[r²SCAN+rVV10] TlSbO₂ [C2/c]: calculated least direct gap with spin-orbit coupling = 2.31 eV
[r2SCAN] Sr₄Ta₂O₉ [P6₃/m]: calculated least direct gap with spin-orbit coupling = 4.92 eV
[r²SCAN+rVV10] chalcopyrite CuGaTe2 [I-42d]: calculated least direct gap with spin-orbit coupling = 0.60 eV [expt.: band gap 1.23 eV (chalcopyrite)]
[r²SCAN+rVV10] AgHI₂ [Pccm]: calculated least direct gap with spin-orbit coupling = 2.72 eV
[r2SCAN] rhombohedral BaBiO3 [R-3]: calculated least direct gap with spin-orbit coupling = 1.26 eV
[r²SCAN+rVV10] RbTl2PaCl8 [P2/m]: calculated least direct gap with spin-orbit coupling = 1.25 eV
[r²SCAN+rVV10] Ba5In4Te4S7 [Imm2]: calculated least direct gap with spin-orbit coupling = 1.60 eV [expt.: band gap 2.13 eV (optical absorption edge)]
[r²SCAN+rVV10] AgSbSCl2 [Cmcm]: calculated least direct gap with spin-orbit coupling = 0.99 eV